Calculations on Cd2ZnTe3 (space group P3m1) (-3.6% biaxial strain in the (0001) plane) with GGA-PBE yield a lattice constant a of 4.408 Å, a c lattice constant of 11.55 Å, a volumetric mass density of 5.751 g/cm³, an average nearest-neighbor distance of 2.737 Å, a minimum distance from Cd to its nearest neighbors of 2.798 Å and a distance from Cd to its farthest first-shell neighbor of 2.843 Å.
With GGA-PBEsol, we obtain for CrTiCN (space group Pmmm) a lattice constant a of 2.941 Å, a b-axis lattice constant of 3.007 Å, a c lattice constant of 4.130 Å, a volumetric mass density of 5.723 g/cm³, an average nearest-neighbor distance of 2.065 Å and a minimum distance from Cr to its nearest neighbors of 2.065 Å.
With GGA-PBEsol, we obtain for Li2AgHF2 (space group P-3m1) (-3% biaxial strain in the (0001) plane) a lattice constant a of 2.818 Å, a c lattice constant of 8.265 Å, a volumetric mass density of 4.695 g/cm³, an average nearest-neighbor distance of 2.052 Å, a minimum distance from H to its nearest neighbors of 2.015 Å and a distance from H to its farthest first-shell neighbor of 2.015 Å.
Calculations on BaH2Cu3V2O10 (space group C2/m) (+1% biaxial strain in the (010) plane) with GGA-PBEsol yield a lattice constant a of 10.29 Å, a b-axis lattice constant of 5.904 Å, a c lattice constant of 7.867 Å, a volumetric mass density of 4.705 g/cm³, an average nearest-neighbor distance of 1.631 Å and a minimum distance from Cu to its nearest neighbors of 1.894 Å. Experiment gives BaH2Cu3V2O10 (C2/m) a = 10.273, b = 5.907, c = 7.721 Å (powder X-ray diffraction, on the paper's own axes). Experiment gives unstrained BaH2Cu3V2O10 (vesignieite) a density of 4.604 g/cm³ (single crystal, observed specific gravity).
With GGA-PBEsol, we obtain for MnZn (space group Pm-3m) a lattice constant a of 2.936 Å, a volumetric mass density of 7.892 g/cm³ and an average nearest-neighbor distance of 2.543 Å. Measurements on it find a = 3.07 Å (diffraction).
With GGA-PBEsol, we obtain for Ca2TiTaO6 (space group P4/mmm) (at 12 GPa) a lattice constant a of 3.854 Å, a c lattice constant of 7.709 Å, a volumetric mass density of 5.872 g/cm³, an average nearest-neighbor distance of 2.050 Å and an average Ca-site bond length (12 nearest neighbors) of 2.731 Å.
With GGA-PBEsol, we obtain for RuCoPtSi6 (space group P3m1) a lattice constant a of 3.867 Å, a c lattice constant of 9.977 Å, a volumetric mass density of 6.730 g/cm³ and an average nearest-neighbor distance of 2.345 Å.
Calculations on HfZrS3Se (space group P3m1) (+2.4% biaxial strain in the (0001) plane) with PBE+D3(BJ) yield a lattice constant a of 3.730 Å, a c lattice constant of 11.53 Å, a volumetric mass density of 5.318 g/cm³, an average nearest-neighbor distance of 2.586 Å, a minimum distance from Se to its nearest neighbors of 2.701 Å and a distance from Se to its farthest first-shell neighbor of 2.701 Å.
With r²SCAN, we obtain for HfRhGe (space group P-62m) (+2% uniaxial strain along [0001]) a lattice constant a of 6.523 Å, a c lattice constant of 3.992 Å, a volumetric mass density of 11.99 g/cm³, an average nearest-neighbor distance of 2.602 Å, a minimum distance from Hf to its nearest neighbors of 2.783 Å and a distance from Hf to its farthest first-shell neighbor of 3.359 Å. When unstrained HfRhGe (P-62m) is measured, a = 6.591, c = 3.882 Å (X-ray powder diffraction).
With GGA-PBE, we obtain for ordered Ga0.25Al0.75As (space group P2/m) a lattice constant a of 6.080 Å, a b-axis lattice constant of 3.801 Å, a c lattice constant of 6.573 Å, a volumetric mass density of 4.923 g/cm³, an average nearest-neighbor distance of 2.646 Å and a β (conventional cell) of 90.32 °.
Calculations on B2 CsCl with GGA-PBEsol yield a lattice constant a of 4.071 Å, a volumetric mass density of 4.143 g/cm³, an average nearest-neighbor distance of 3.526 Å, a minimum distance from Cs to its nearest neighbors of 3.526 Å and a distance from Cs to its farthest first-shell neighbor of 3.526 Å. As measured, it has a = 4.12 Å (CsCl structure, 293 K) and a density of 3.99 g/cm³ (CsCl structure, 295 K).
Calculations on TiSnSi8C10 (space group R3m) with GGA-PBEsol yield a lattice constant a of 3.144 Å, a c lattice constant of 77.80 Å, a volumetric mass density of 3.824 g/cm³ and an average nearest-neighbor distance of 1.901 Å.
With rVV10, we obtain for ordered W0.5Mo0.5S3 (space group Amm2) a lattice constant a of 4.651 Å, a b-axis lattice constant of 4.376 Å, a c lattice constant of 18.03 Å, a volumetric mass density of 4.273 g/cm³, an average nearest-neighbor distance of 2.252 Å and a minimum distance from W to its nearest neighbors of 2.138 Å.
Calculations on MnFeNi (space group I4mm) with GGA-PBEsol (remark: doubtful) yield a lattice constant a of 2.432 Å, a c lattice constant of 10.58 Å, a volumetric mass density of 8.993 g/cm³, an average nearest-neighbor distance of 2.430 Å, a minimum distance from Ni to its nearest neighbors of 2.432 Å and a distance from Ni to its farthest first-shell neighbor of 2.482 Å.
Calculations on Y2BiO2 (space group I4/mmm) (-0.75% biaxial strain in the (001) plane) with GGA-PBEsol yield a lattice constant a of 3.808 Å, a c lattice constant of 13.41 Å, a volumetric mass density of 7.151 g/cm³, an average nearest-neighbor distance of 2.463 Å, a minimum distance from Y to its nearest neighbors of 2.203 Å and a distance from Y to its farthest first-shell neighbor of 2.203 Å. As measured, unstrained Y2BiO2 (ThCr2Si2 type, I4/mmm) has a = 3.874, c = 13.265 Å (polycrystal, post-oxidized then vacuum annealed, powder XRD Rietveld).
Calculations on KMgNiO6I (space group P312) (+1.2% biaxial strain in the (0001) plane) with r²SCAN yield a lattice constant a of 5.246 Å, a c lattice constant of 6.443 Å, a volumetric mass density of 3.730 g/cm³, an average nearest-neighbor distance of 2.034 Å, a minimum distance from O to its nearest neighbors of 1.899 Å and a distance from O to its farthest first-shell neighbor of 2.094 Å.
With GGA-PBE, we obtain for C54 TiSi2 (-0.5% uniaxial strain along [001]) a lattice constant a of 4.812 Å, a b-axis lattice constant of 8.269 Å, a c lattice constant of 8.514 Å, a volumetric mass density of 4.079 g/cm³, an average nearest-neighbor distance of 2.533 Å and a minimum distance from Ti to its nearest neighbors of 2.548 Å. When TiSi2 (Fddd) is measured, a = 4.8, b = 8.27, c = 8.55 Å (quoted from Rosenkranz and Frommeyer, on the paper's own axes). When unstrained TiSi2 (Fddd) is measured, the density is 4.07 g/cm³.
Calculations on K4MgMn3F12 (space group Im-3m) with PBE+U yield a lattice constant a of 8.417 Å.
Calculations on CaTiB4C4 (space group P4/m) (-1% biaxial strain in the (001) plane) with GGA-PBEsol yield a lattice constant a of 5.229 Å, a c lattice constant of 3.254 Å, a volumetric mass density of 3.345 g/cm³, an average nearest-neighbor distance of 1.699 Å, a minimum distance from C to its nearest neighbors of 1.488 Å and a distance from C to its farthest first-shell neighbor of 1.608 Å.
Calculations on TiMo5 (space group P4/mmm) with GGA-PBE yield a lattice constant a of 3.157 Å, a c lattice constant of 9.523 Å, a volumetric mass density of 9.232 g/cm³, an average nearest-neighbor distance of 2.726 Å, a minimum distance from Mo to its nearest neighbors of 2.712 Å and a distance from Mo to its farthest first-shell neighbor of 2.761 Å.
Calculations on RuNiAl3 (space group I4mm) (at 2.5 GPa) with GGA-PBE yield a lattice constant a of 3.073 Å, a c lattice constant of 13.97 Å, a volumetric mass density of 6.060 g/cm³, an average nearest-neighbor distance of 2.524 Å, a minimum distance from Ni to its nearest neighbors of 2.484 Å and a distance from Ni to its farthest first-shell neighbor of 3.073 Å.
Calculations on Ge2HfZrO6 (space group P4/mmm) (at 10 GPa) with GGA-PBEsol yield a lattice constant a of 5.658 Å, a c lattice constant of 4.001 Å, a volumetric mass density of 6.624 g/cm³, an average nearest-neighbor distance of 2.162 Å and an average Ge-site bond length (12 nearest neighbors) of 2.829 Å.
Calculations on Ca2LaCP (space group P4mm) (+1.5% biaxial strain in the (001) plane) with r²SCAN yield a lattice constant a of 4.684 Å, a c lattice constant of 5.913 Å, a volumetric mass density of 3.354 g/cm³, an average nearest-neighbor distance of 2.497 Å, a minimum distance from La to its nearest neighbors of 2.252 Å and a distance from La to its farthest first-shell neighbor of 2.252 Å.
With r2SCAN+D3(BJ), we obtain for Bi3SbTe6 (space group R3m) (-0.5% biaxial strain in the (0001) plane) a lattice constant a of 4.343 Å, a c lattice constant of 62.83 Å, a volumetric mass density of 7.349 g/cm³, an average nearest-neighbor distance of 3.075 Å, a minimum distance from Te to its nearest neighbors of 3.009 Å and a distance from Te to its farthest first-shell neighbor of 3.247 Å.